First-principles data

Task: estimate the DFT (LDA) result for AlGaIn2As4 (space group No. 82).
Answer: volume 24.7 Å³/atom

In the lab, unstrained ZrB2 (P6/mmm) shows a volume of 10.18 Å³/atom (diffraction).
Task: estimate the DFT (r2SCAN) result for AlB2-type zirconium diboride (space group No. 191) (under uniaxial strain of -1.6% in the [1-100] direction).
Answer: volume 10.2 Å³/atom

Task: estimate the SCAN result for ZrAl2 (space group P6/mmm).
Answer: volume 17.9 Å³/atom

Task: estimate the DFT (PBEsol) result for Si2S3O (space group C2) (+3% biaxial strain in the (010) plane).
Answer: volume 21.1 Å³/atom

Q: What does BLYP+D3 give for HgMg3O4 (space group No. 47)?
A: The volume is 11.2 Å³/atom.

Q: What does DFT (r2SCAN) give for In2Mg6Sr (space group No. 123)?
A: The volume is 25.8 Å³/atom.

Q: What does hybrid DFT (HSE06) give for SrNb2Ir2 (space group I4/mmm)?
A: The volume is 21.0 Å³/atom.

Q: What does DFT (r2SCAN) give for InRh2Fe (space group No. 123) (P = 9 GPa)?
A: The volume is 14.3 Å³/atom.

Q: What does DFT (PBEsol) give for Mg4GeSn (space group No. 166)?
A: The volume is 23.5 Å³/atom.

Task: estimate the DFT (r2SCAN) result for Mg3HgSe4 (space group P-43m).
Answer: volume 27.0 Å³/atom

Task: estimate the MACE-MPA-0 (machine-learned potential) result for LaSb2O4Br (space group No. 123).
Answer: volume 17.5 Å³/atom

Task: estimate the DFT (PBEsol) result for BiRuTa (space group No. 216).
Answer: volume 20.2 Å³/atom

Q: What does MACE-MPA-0 (machine-learned potential) give for AgCuLa2Cd2P4 (space group No. 8)?
A: The volume is 22.2 Å³/atom.

Q: What does DFT (PBEsol) give for Sn2Cu2Sr (space group No. 12) (under uniaxial strain of -1% in the [001] direction)?
A: The volume is 21.7 Å³/atom.

As measured, unstrained BaSiF6 (R-3m) has a volume of 13.08 Å³/atom (diffraction).
Task: estimate the hybrid DFT (HSE06) result for BaSiF6 (space group R-3m) (+2% uniaxial strain along [0001]).
Answer: volume 13.5 Å³/atom

Task: estimate the DFT (r2SCAN) result for V5TaN3 (space group No. 8).
Answer: volume 10.9 Å³/atom